First-principles data

Crystal, Symmetry, Case, Method, Remark, Result, experimental value
AgGaSSe, Cc, -, PBEsol, -, theoretical band-gap energy 0.52 eV, "AgGaSSe (alloy, I-42d): band gap = 2.33 eV (nanostructure, UV-vis absorption edge extrapolation)"
GST225 (Ge2Sb2Te5), "Cm, No. 8", -, MACE-MPA-0 (machine-learned potential), -, volume 32.5 A^3/atom, -
Ge2Si4Ta2Ti, "C222, No. 21", -, PBE, -, volume 15.1 A^3/atom, -
C49 hafnium digermanide (001) surface, -, 5.6 Å thick layer, PBE, -, specific surface energy 1.33 J m-2, -
B3Sb2As, Imm2, "(100) surface, 7.2 Å film", optB86b-vdW, doubtful: it includes the strain energy of another functional's geometry, specific surface energy 1.42 J m-2, -
AlI2Ti5, "I4/mmm, No. 139", "two-dimensional structure, 1-layer slab", optB88-vdW, -, workfunction 3.80 eV, -
Al2GaIn9Se12, "P31m, No. 157", -, B3LYP, doubtful: it includes the strain energy of another functional's geometry, mixing energy relative to In3GaSe4 and In3AlSe4 in the P3m1 structure -2.449 meV per atom, -
CuAu-ordered AISe, "P-4m2, No. 115", "neutral Ag antisite on the In site (AgIn), pure-element reservoirs, 32-atom supercell", PBEsol, -, formation energy E_f 1.71 eV, -
CHf2N2Zr, "C2, No. 5", -, r2SCAN, -, D(E) averaged from about 0.4 eV below to about 0.4 eV above E_F 0.244 states/eV per atom; mixing energy relative to ZrHf2N3 and ZrHf2C3 in the Immm structure -61.57 meV per atom, -
ordered Sn0.5Si0.5O2 (010) surface, "Cmmm, No. 65", 6.4 Å thick layer, LAK, -, ionization energy 7.86 eV, -
Ag2Y (100) surface, "I4/mmm, No. 139", 5.4 Å thick layer, LDA, -, D(E) averaged from about 0.2 eV below to about 0.2 eV above E_F 0.806 states/eV per atom, -
GeIrNiSi (110) surface, "Pmm2, No. 25", 6.8 Å thick layer, LDA, doubtful: it includes the strain energy of another functional's geometry, specific surface energy 1.31 J m-2, -
MoReS4, C2/m, "sheet, 1 layer", PBE+D3(BJ), -, formation energy from the elements -0.62 eV atom⁻¹, -
YRu2Si2, I4/mmm, "(100) surface, 6.2 Å film", PBEsol, -, workfunction 4.45 eV, -
ReS6W2, "Cm, No. 8", -, optB88-vdW, -, volume 18.1 A^3/atom, -
AsCs2SeY, "P-6m2, No. 187", -, PBEsol, -, volume 42.6 A^3/atom, -
wurtzite InN, P63mc, "(11-20) surface, 5.2 Å film", LDA, -, theoretical band-gap energy 0.34 eV, bulk InN (P63mc): band gap = 0.7 eV (approximate)
ScNbInC, P63mc, "neutral Nb-on-In antisite, 32-atom cell, from the pure elements", LDA, doubtful: it includes the strain energy of another functional's geometry, formation energy E_f 2.24 eV, -
WO3, P4/nmm, -, HSE06@PBE, -, theoretical widest DOS gap near the Fermi level E_F 2.170 eV; theoretical E_gap (HOMO-LUMO) 2.170 eV, "WO3 (monoclinic, P21/c): band gap = 2.61 eV (powder, UV-vis diffuse reflectance)"
ordered PdGe0.5Si0.5 (100) surface, "Pmn2_1, No. 31", 6.9 Å thick layer, r2SCAN, -, workfunction 4.53 eV, -
rocksalt strontium monotelluride (110) surface, "Fm-3m, No. 225", 4.7 Å thick layer, vdW-DF, doubtful: it includes the strain energy of another functional's geometry, specific surface energy 0.59 J m-2, -
gamma-indium(II) selenide, -, "two-dimensional structure, N = 2 layers", PBE+D3(BJ), -, electron affinity 4.59 eV, "InSe (layered, R3m): electron affinity = 4.45 eV (few layers)"
MoNbS4, "P-6m2, No. 187", "neutral vacancy on the Mo sublattice (VMo), biaxially strained by -1.2% in the (0001) plane, cell of 24 atoms", GFN1-xTB (tight binding), -, D(E) averaged from about 0.4 eV below to about 0.4 eV above E_F 0.804 states/eV per atom, -
ordered Mg0.5Zn0.5F2, "Cmmm, No. 65", -, LDA, -, volume 10.7 A^3/atom, -
chromium(III) tantalate (CrTaO4), "I4_1md, No. 109", "(110)-oriented surface, 7.0 Å thick layer", PBEsol, -, electron affinity 5.32 eV, -
Cl5F3I3Sb, "P1, No. 1", -, PBEsol+D3, doubtful, average electron effective mass 1.95 m_e, -
ZrTiO4, P21, "(100) surface, 9.9 Å film", PBEsol, -, ionization energy 7.31 eV, -
AsGaInN (11-20) surface, "R3m, No. 160", 7.4 Å thick layer, PW91, doubtful: it includes the strain energy of another functional's geometry, specific surface energy 0.51 J m-2, -
FeB-type hafnium monosilicide, -, -, AM05, doubtful: it includes the strain energy of another functional's geometry, formation energy from the elements -0.93 eV atom⁻¹, formation enthalpy = -142.26 kJ/mol
CdCoTe2, "R3m, No. 160", -, PBEsol, not the ground state, volume 28.0 A^3/atom, -
As2CaCo2, "I4/mmm, No. 139", -, PBE, -, magnetization M 0.26 μB per atom, -
CsI2In (10-10) surface, "P-3m1, No. 164", 13.4 Å thick layer, PBEsol, -, theoretical lowest direct band-gap energy E_dir 2.516 eV, -